GaN(10-10), 8.4 Å film
functional: r2SCAN+rVV10
electron affinity: 4.13 eV
measured: electron affinity 4.06 eV ((10-10) face, scanning tunnelling spectroscopy in vacuum)

ordered InP₀.₅Sb₀.₅(11-20) in R3m, no. 160, 8.9 Å film
functional: GGA-PBE
electron affinity: 3.98 eV

AlBAs₂, (11-20) film, about 9 Å thick ({110} on the underlying cubic axes)
functional: WC
electron affinity: 4.55 eV

ordered AlTe₀.₅Se₀.₅, sheet
functional: vdW-DF2
remark: doubtful
electron affinity: 3.34 eV